Calculated properties

| compound | space group | system | method | remark | result | experiment |
|---|---|---|---|---|---|---|
| rhombohedral Mn3MoHf2 | R-3m, #166 | - | LDA | - | magnetic moment 0.37 μB per atom | - |
| BiSbSe3 | P21/m | - | PBE0 | - | calculated band gap 1.42 eV | - |
| tetragonal GaLu4Zn3 | P4/mmm, #123 | - | WC | doubtful: it includes the strain energy of another functional's geometry | formation energy -0.40 eV per atom | - |
| cubic AlCoNbLi | F-43m, #216 | -2.4% [110] uniaxial strain, lateral dimensions fixed | PBEsol | - | onset of strong absorption (10 per μm) 1.236 eV; reflectance at 589 nm 67.24 %; refractive index at 589 nm 5.651; extinction coefficient at 589 nm 4.977; refractive index at 193 nm 1.905; extinction coefficient at 193 nm 2.438 | - |
| ThCr2Si2-type BaPd2As2 | I4/mmm | - | r2SCAN | - | density of states within about 0.2 eV of the Fermi level 0.436 states/eV per atom | - |
| tetragonal Pb2Co2Ir2ZrHf | P-4m2, #115 | - | HSE06 | doubtful: it relaxed to a cell whose proportions differ from the given one's by over 8% | formation energy -0.52 eV per atom | - |
| Mg2CdAs2O8 | P-1 | on the lattice of Mg2CuAs2O8 | r2SCAN | - | hole mass (harmonic mean over directions) 2.628 m_e | - |
| Pb3Cd2S5 | R-3m | - | MACE-MPA-0 (machine-learned potential) | - | formation energy -0.52 eV per atom | - |
| AgCu2PTe4 | I-42m | - | PBE0 | doubtful | calculated smallest direct gap 1.460 eV | - |
| orthorhombic Zn3AuSr4 | Pmm2, #25 | - | HSE12 | - | volume 32.1 Å³ per atom | - |
| InGa2TeSe2 | - | sheet, +3% uniaxial strain in its plane, at right angles to a shortest lattice vector, other dimensions held | LDA | - | calculated band gap 1.02 eV | - |
| cubic TiSc3O | Pm-3m, #221 | at the lattice parameters of Sc3SnO | r2SCAN | - | magnetic moment 0.64 μB per atom | - |
| orthorhombic C4H10NO5Re | Pca2_1, #29 | at 2 gigapascals | HSEsol+SOC | - | calculated band gap 5.16 eV | - |
| monoclinic V2OF5 | C2, #5 | biaxially strained by -3.6% in the (001) plane, cell otherwise fixed | r2SCAN | doubtful: the cells may be in different spin or electronic states, so their differences needn't come from the stated change | shortest distance from F to its first shell of neighbours 1.918 Å; longest distance from F to its first shell of neighbours 1.958 Å | - |
| HfSn2PtSe8 | P2/m | - | HSE06+D3 | - | calculated band gap 0.98 eV | - |
| monoclinic B2S2O9 | C2, #5 | (001)-plane biaxial strain: +0.5% | rev-vdW-DF2 | - | energy relative to the unstrained cell 0.122 meV/atom; mean in-plane stress, positive in tension 0.845 GPa | - |
| monoclinic Ni4Ti4GeSi3 | Pm, #6 | under uniaxial strain of +1% in the [100] direction | r2SCAN | - | density of states within about 0.4 eV of the Fermi level 0.469 states/eV per atom | - |
| rhombohedral titanium(IV) selenide | R-3m, #166 | (0001)-plane biaxial strain: +0.8% | SOGGA | - | calculated band gap 0.00 eV | unstrained TiSe2 (1T, normal state (1x1x1), P-3m1): band gap 0.08 eV (300 K, ARPES) |
| tetragonal Ni3Co3FeMn | P4mm, #99 | (001)-plane biaxial strain: +3.6% | SCAN | - | magnetic moment 1.70 μB per atom | - |
| hexagonal Co3Nb3Ge2Si | P-62m, #189 | - | PET-OMat-S (machine-learned potential) | - | lowest optical phonon at the zone centre (negative if imaginary) 66.66 cm⁻¹ | - |
| PuAl2 | Fd-3m | - | WC | not the ground state | density of states within about 0.2 eV of the Fermi level 1.890 states/eV per atom; spin polarisation near the Fermi level 75.48 %; largest spin moment on one atom 4.962 μB | - |
| rhombohedral Al2In3P2Sb3 | R3m, #160 | - | PBEsol | - | formation energy -0.13 eV per atom | - |
| triclinic CdZn5S2Se4 | P1, #1 | - | PET-MAD-S 1.6 (machine-learned potential) | - | formation energy -0.89 eV per atom | - |
| W3ZrS7Te | P3m1 | - | LAK | - | density of states within about 0.4 eV of the Fermi level 0.164 states/eV per atom | - |
| tetragonal Cu2Ni5Cr | I4/mmm, #139 | - | AM05 | doubtful: it includes the strain energy of another functional's geometry | formation energy 0.01 eV per atom | - |
| tetragonal ZnLiCsTe2 | I-4m2, #119 | - | LDA | - | lowest optical phonon at the zone centre (negative if imaginary) 64.61 cm⁻¹ | - |
| trigonal PbBa2Te3 | P-3m1, #164 | (0001)-plane biaxial strain: +2% | PBE0-1/3 | - | calculated smallest direct gap 3.163 eV | - |
| AgZnVO4 | I-4 | - | HSE06 | - | lattice constant a 5.177 Å; lattice constant c 8.205 Å; density 4.352 g/cm³; mean distance to the nearest neighbour 1.839 Å | - |
| monoclinic HgCd5O6 | C2/m, #12 | (001)-plane biaxial strain: +1.6% | TASK | doubtful: so small a gap may close between the k-points | onset of strong absorption (10 per μm) 2.414 eV; reflectance at 589 nm 18.64 %; refractive index at 589 nm 2.460; extinction coefficient at 589 nm 0.350; refractive index at 193 nm 1.901; extinction coefficient at 193 nm 0.920 | - |
| monoclinic In2Bi2AgAu3 | Cm, #8 | - | HSE06 | - | calculated band gap 0.00 eV | - |
| hexagonal Ni2Te | P6_3/mmc, #194 | - | SevenNet-l3i5 (machine-learned potential) | - | volume 15.9 Å³ per atom | - |
| orthorhombic Al2Cu2IrMo | Fmm2, #42 | - | optB88-vdW | - | volume 14.4 Å³ per atom | - |